| Crystal | Symmetry | Case | expt. | Theory | Remark | Result |
|---|---|---|---|---|---|---|
| SrCaHfSnO6 | F-43m | - | - | r²SCAN | - | effective mass of electrons 0.37 m₀ |
| Al3As2Sb | I-4m2 | -2% biaxial strain in the (001) plane | - | r²SCAN | without LO-TO splitting | highest phonon wavenumber at q = 0 (without LO–TO splitting) 387 cm^-1 |
| sylvanite AgAuTe4 | - | +1.5% strain along [010], no Poisson relaxation | unstrained AgAuTe4 (P2/c): band gap = 0 eV (metallic, no gap) | r²SCAN | - | computed bandgap energy 0.00 eV |
| SnZrHf2O8 | Pm | - | - | SevenNet-l3i5 (machine-learned potential) | - | formation energy from the elements -2.96 eV/atom |
| wurtzite AlAs | P63mc | -1.2% uniaxial strain along [11-20] | unstrained AlAs (F-43m): electronic permittivity = 8.5 | GGA-PBEsol | - | lowest Γ-point phonon frequency excluding acoustic modes (imaginary reported as negative) 66.29 cm^-1; mean clamped-ion dielectric constant 9.513 |
| PdNi2Co2 | R-3m | - | - | GGA-PBEsol | - | formation energy from the elements 0.09 eV/atom |
| FeIn2TiO6 | P-6m2 | - | - | GGA-PBEsol | - | net magnetic moment μ 0.46 μB per atom |
| FePd3 | C2/m | - | - | GGA-PBEsol | - | calculated density 11.14 g/cc; mean distance to the closest neighbouring atom 2.649 Å; lattice constant a 8.961 Å; b-axis lattice constant 2.722 Å; c-axis lattice parameter 4.678 Å; lattice parameter β (conventional cell) 101.4 ° |
| V2BiTaLi4O12 | R3 | +1.6% biaxial strain parallel to (0001) | - | MACE-MPA-0 (machine-learned potential) | - | atomic volume 10.8 Å^3/atom |
| ScNa3I6 | Fm-3m | external pressure of 6 GPa | - | GGA-PBEsol | - | atomic volume 32.5 Å^3/atom |
| PaYO4 | I4_1/amd | +1.5% biaxial strain parallel to (001) | - | GGA-PBEsol | without LO-TO splitting | highest phonon wavenumber at q = 0 (without LO–TO splitting) 645 cm^-1 |
| SnCuO2 | - | two-dimensional (2D) nanosheet, +0.75% equibiaxial in-plane strain | - | PET-OMAD-S (machine-learned potential) | - | strain energy per atom 1.316 meV atom⁻¹; mean normal membrane stress (tension positive) 0.769 N/m |